{"compound": "ZnHg₃Mg₂S₆", "space_group": "P3m1", "method": "r²SCAN", "volume [A^3/atom]": 23.9}
{"compound": "SnCd₃Pb₂Se₆", "space_group": "P3m1", "method": "r²SCAN", "volume [A^3/atom]": 25.7}
{"compound": "Mo₃W₂V₂", "space_group": "C2/m", "system": "-2.25% biaxial strain in the (001) plane", "method": "PET-OMAD-S (machine-learned potential)", "volume [A^3/atom]": 14.4}
{"compound": "TiSi₂O₆", "space_group": "C222", "system": "at 5 GPa", "method": "GGA-PBEsol", "volume [A^3/atom]": 15.1}
{"compound": "Al₆CuNiMo₂", "space_group": "Amm2", "method": "PET-OMat-S (machine-learned potential)", "volume [A^3/atom]": 14.3}
{"compound": "Ag₂SiS₃", "space_group": "P2₁/c", "system": "+3% biaxial strain in the (001) plane", "method": "r²SCAN", "volume [A^3/atom]": 21.9}
{"compound": "Ti2AlC MAX phase", "space_group": "P63/mmc", "system": "-2% uniaxial strain along [1-100]", "method": "SevenNet-0 (machine-learned potential)", "volume [A^3/atom]": 13.9}
{"compound": "W₂GaNaO₈", "space_group": "P3̄m1", "method": "PET-OMAD-S (machine-learned potential)", "volume [A^3/atom]": 14.7}
{"compound": "InNi₂Ti", "space_group": "P4/mmm", "method": "r²SCAN", "volume [A^3/atom]": 14.3}
{"compound": "AuLa₃N₃", "space_group": "P4/mmm", "method": "vdW-DF-C09", "volume [A^3/atom]": 18.1}
{"compound": "Ga₄N₂PAs", "space_group": "P3m1", "system": "P3m1 order with 30% unlike pairs", "method": "PET-OMat-S (machine-learned potential)", "volume [A^3/atom]": 16.7}
{"compound": "V₂ZrC₂", "space_group": "R3̄m", "method": "GGA-PBEsol", "volume [A^3/atom]": 11.5}
{"compound": "RhCu4Al5", "space_group": "C2/m", "method": "HSE", "volume [A^3/atom]": 14.1}
{"compound": "In₂CdCu₂Se₅", "space_group": "Cm", "system": "+0.8% biaxial strain in the (001) plane", "method": "r²SCAN", "volume [A^3/atom]": 25.5}
{"compound": "CdCu₂SiSSe₃", "space_group": "Cm", "method": "r²SCAN", "volume [A^3/atom]": 21.5}
{"compound": "Cd2SiGeP3Bi", "space_group": "P1", "method": "HSE", "volume [A^3/atom]": 24.4}
{"compound": "GaLa₂Te", "space_group": "P4/mmm", "method": "GGA-PBEsol", "volume [A^3/atom]": 31.3}
{"compound": "ordered AlP₀.₂Sb₀.₈", "space_group": "I4̄", "system": "at 1.5 GPa", "method": "r²SCAN", "volume [A^3/atom]": 26.8}
{"compound": "L12-ordered CuAu₃", "system": "-2% biaxial strain in the (110) plane", "method": "EAM (force field)", "volume [A^3/atom]": 15.2, "measured": "unstrained CuAu3 (Pm-3m): volume 15.76 Å³/atom (diffraction)"}
{"compound": "C₁₀H₈BCl₂N₂", "space_group": "P1̄", "method": "r²SCAN+D3(BJ)", "volume [A^3/atom]": 10.9, "measured": "volume 11.18 Å³/atom (100 K, diffraction)"}
{"compound": "NbNaF₃", "space_group": "Imma", "method": "GGA-PBEsol", "remark": "doubtful: the cells may be in different spin or electronic states, so their differences needn't come from the stated change", "volume [A^3/atom]": 12.3}
{"compound": "SnZr₂S₄Te₂", "space_group": "Cm", "method": "r²SCAN+rVV10", "volume [A^3/atom]": 27.3}
{"compound": "PbSrGe₂O₆", "space_group": "Fm3̄m", "method": "GGA-PBEsol", "volume [A^3/atom]": 11.2}
{"compound": "ordered KFeAl₀.₅Ga₀.₅H₆", "space_group": "C2", "method": "GGA-PBEsol", "volume [A^3/atom]": 10.3}
{"compound": "BiSr₂I", "space_group": "P4/mmm", "method": "WC", "volume [A^3/atom]": 37.5}
{"compound": "NbTaCu2Al4", "space_group": "C2", "method": "r²SCAN", "volume [A^3/atom]": 15.0}
{"compound": "Lu₂YFr₃S₆", "space_group": "C2/m", "system": "at 2 GPa", "method": "r²SCAN", "volume [A^3/atom]": 27.9}
{"compound": "ordered Sr₂Zn₀.₅Cd₀.₅O₃", "space_group": "C2/m", "system": "at 4 GPa", "method": "GGA-PBEsol", "volume [A^3/atom]": 14.8}
{"compound": "Cd₃Ir₄Si", "space_group": "I4/mmm", "method": "PET-MAD-S 1.6 (machine-learned potential)", "volume [A^3/atom]": 15.6}
{"compound": "Ga₂BaSe₄", "space_group": "Cccm", "system": "+2.25% biaxial strain in the (010) plane", "method": "GGA-PBEsol", "volume [A^3/atom]": 28.9}
{"compound": "monoclinic BiBaO₃", "space_group": "C2/m", "system": "+1.5% biaxial strain in the (001) plane", "method": "r²SCAN", "volume [A^3/atom]": 16.9, "measured": "unstrained BiBaO3 (C2/m): volume 16.42 Å³/atom (diffraction)"}
{"compound": "AlPd₂Pt", "space_group": "Fmmm", "system": "+2% uniaxial strain along [100]", "method": "GGA-PBEsol", "volume [A^3/atom]": 14.4}